Simulation summary

compound	symmetry	method	volume [Å³ per atom]	experimental value
Mn4Fe3CuAs4	Pm	r2SCAN	14.7	-
LSO (Lu2SiO5)	-	r2SCAN	12.8	volume = 12.86 Å³/atom (293 K, diffraction)
PtAg2F	R3m	r2SCAN	14.8	-
BAs3N	P1, triclinic	r2SCAN	22.7	-
aluminum tantalum niobium oxide (Al7Ta16NbO48)	Cm, monoclinic	r2SCAN	10.8	-
Hf16Zr7Ge8MoO64	P-42m, tetragonal	r2SCAN	10.8	-
Nb4CoGa	P4/mcc	r2SCAN	16.3	-
ZnB2O4	C2/c	r2SCAN	8.0	-
SnSbSe2S2	P-3m1	r2SCAN+rVV10	24.9	-
RhSbSe	P213, cubic	r2SCAN	20.1	-
SnHf22UO24N16	P1, triclinic	r2SCANh	14.1	-
CsTlZnB2O5	P-1	r2SCAN	16.4	-
intermetallic ScPt2	I41/amd, tetragonal	r2SCAN	16.3	-
Lu2AgZn	Fm-3m	r2SCAN	21.5	-
Ta4C2As	P63/mmc	PBEsol	13.8	-
TaAsS2	P-3m1	r2SCAN	21.7	-
Ta4IrRhIn2Bi8O28	P1, triclinic	HSE06	14.0	-
Cd4Mg11Li2Ge2Te18	C222, orthorhombic	r2SCAN	33.7	-
manganese palladium iodide (Mn2Pd9I)	P-4m2, tetragonal	r2SCAN	16.8	-
MgAg2SiSe3S	Cm, monoclinic	r2SCAN	24.2	-
potassium tantalum tungsten telluride (KTaW2Te3)	P21/m, monoclinic	r2SCAN+rVV10	27.1	-
CdSr3B8S16	P222, orthorhombic	r2SCAN	19.0	-
intermetallic ZrFeSn	F-43m, cubic	r2SCAN	20.6	-
MoGa6Al7Sb7As7	R3	r2SCAN+rVV10	25.9	-